Within HSE06@PBE, CaPdF6 in R-3 (-2% biaxial strain in the (0001) plane) is found to have a calculated E$_g$ of 4.49 eV.
Within HSE06@PBE, S1 Se1 W1 in P$\bar{3}$m1, No. 164 (ε$_{biax}$ = +3% in the (0001) plane) is found to have a calculated E$_g$ of 1.08 eV. Measurements on S1 Se1 W1 (P3m1) find an optical gap of 1.9 eV (film, 1 layer, 0 K, photoluminescence).
Within GW (G₀W₀@PBE), ordered Mo$_{0.5}$W$_{0.5}$S$_2$ in P$\bar{6}$m2, No. 187 is found to have a calculated E$_g$ of 1.30 eV. In the lab, Mo0.5W0.5S2 (alloy, P63/mmc) shows a band gap of 1.4 eV (photoluminescence at ambient conditions).
ordered W$_{0.5}$Mo$_{0.5}$Se$_{0.75}$Te$_{1.25}$ in Pm, No. 6 was studied in r2SCAN+rVV10, where its calculated E$_g$ equals 0.00 eV.
In6Ga2Te3Se5 in Pm (+2% biaxial strain in the (001) plane) was studied in HSE06@PBE, where its calculated E$_g$ equals 0.00 eV.
alpha-CsPbI$_3$ in Pm$\bar{3}$m, No. 221 was studied in GGA-PBEsol, where its calculated E$_g$ equals 1.15 eV.
Within GGA-PBEsol, mixed-valence perovskite CsAuCl$_3$ is found to have a calculated E$_g$ of 0.71 eV.
Within optB88-vdW, Au4In7Bi in Amm2 (+1.6% biaxial strain in the (100) plane) is found to have a calculated E$_g$ of 0.00 eV.
3R-GaSe (ε$_{biax}$ = -1% in the (0001) plane) was studied in HSE06@PBE, where its calculated E$_g$ equals 1.95 eV. Measurements on unstrained GaSe (R3m) find a band gap of 2.1 eV (Photoluminescence).
Within HSE, Cl2 Li5 P1 S4 in Amm2, No. 38 (uniaxially strained by +1.5% along [010]) is found to have a calculated E$_g$ of 4.01 eV.
C1 N1 Nb1 V1 in R3m, No. 160 was studied in revTPSS, where its calculated E$_g$ equals 0.00 eV.
Within PW91, the niobium molybdenum nitride NbMoN$_2$ in P$\bar{6}$m2, No. 187 (ε$_{biax}$ = +2% in the (0001) plane) is found to have a calculated E$_g$ of 0.00 eV.
O1 Sb2 in Cmce, No. 64 (pressure: 6 GPa) was studied in r²SCAN, where its calculated E$_g$ equals 0.00 eV.
Within HSE03, Li5Cl4Br in I4/mmm (at 4 GPa) is found to have a calculated E$_g$ of 7.23 eV.
ZnCdGeO3 in P4mm was studied in LDA, where its calculated E$_g$ equals 0.00 eV.
Within HSE06@PBE, F1 Na2 Se2 Y1 in Cmmm, No. 65 is found to have a calculated E$_g$ of 2.09 eV.
the lead strontium titanium oxide PbSrTi$_2$O$_6$ in Fm$\bar{3}$m, No. 225 (uniaxial strain ∥ [001]: +2%, transverse dimensions constant) was studied in GGA-PBE, where its calculated E$_g$ equals 1.79 eV. As measured, Pb0.5Sr0.5TiO3 (alloy) has an optical gap of 3.55 eV (film).
Within SCAN, the tungsten titanium vanadium oxide WTi$_2$VO$_8$ in C222, No. 21 (uniaxial strain ∥ [010]: +3.6%, transverse dimensions constant) is found to have a calculated E$_g$ of 0.00 eV.
Within HSE06@PBE, the tin carbide SnC in P3m1, No. 156 is found to have a calculated E$_g$ of 1.43 eV.
Within HSE, Janus SnSSe is found to have a calculated E$_g$ of 1.33 eV. As measured, SnSSe (alloy, P-3m1) has a band gap of 1.59 eV (nanostructure, diffuse reflectance).
NaLiC2 in C2/c (+1.5% biaxial strain in the (001) plane) was studied in PBE0@PBE, where its calculated E$_g$ equals 5.50 eV.
Within vdW-DF-cx, ZrMn4Al8 in I4/mmm (at 4 GPa) is found to have a calculated E$_g$ of 0.00 eV.
ordered CdS$_{0.5}$Te$_{0.5}$ in P3m1, No. 156 was studied in HSE, where its calculated E$_g$ equals 0.84 eV.
the lithium calcium gallium arsenide LiCaGaAs$_2$ in P3m1, No. 156 (ε$_{biax}$ = -2.4% in the (0001) plane) was studied in r2SCAN0, where its calculated E$_g$ equals 1.44 eV.
the gallium aluminum nitride GaAl$_2$N$_3$ in C222, No. 21 (pressure: 7.5 GPa) was studied in r²SCAN, where its calculated E$_g$ equals 3.93 eV. In the lab, GaAl2N3 (alloy, P63mc) shows a band gap of 4.87 eV (film, optical transmittance and reflectance).
Within LAK, Ge2 Mo1 Si4 W2 in C2, No. 5 (remark: doubtful: so small a gap may close between the k-points) is found to have a calculated E$_g$ of 0.09 eV.
the lanthanum iridium germanide LaIrGe$_3$ in I4mm, No. 107 was studied in rSCAN, where its calculated E$_g$ equals 0.00 eV. In the lab, it shows a band gap of 0 eV (a metal, no gap).
Within LDA, ordered W$_{0.5}$Mo$_{0.5}$Se$_2$ in P$\bar{6}$m2, No. 187 ((0001) plane strained biaxially by +2%, remaining dimensions unchanged) is found to have a calculated E$_g$ of 0.69 eV. Measurements on W0.5Mo0.5Se2 (monolayer, P63/mmc) find an optical gap of 1.57 eV (monolayer, 300 K, photoluminescence).
Within HSE06@PBE, the magnesium aluminum zirconium oxide MgAl$_2$ZrO$_6$ in P4/mmm, No. 123 is found to have a calculated E$_g$ of 3.87 eV.
the tungsten molybdenum rhenium sulfide W$_2$MoReS$_8$ in Pmm2, No. 25 (uniaxially strained by -0.75% along [100]) was studied in PBE+D3(BJ), where its calculated E$_g$ equals 0.00 eV.
Within LDA, the ruthenium niobium nitride RuNbN$_2$ in R$\bar{3}$m, No. 166 is found to have a calculated E$_g$ of 0.00 eV.
Within HSE06@PBE, cubic perovskite PbHfO$_3$ (relaxed from Pmmm) is found to have a calculated E$_g$ of 3.52 eV. Experiment gives PbHfO3 (perovskite, Pbam) a band gap of 3.4 eV (optical measurement).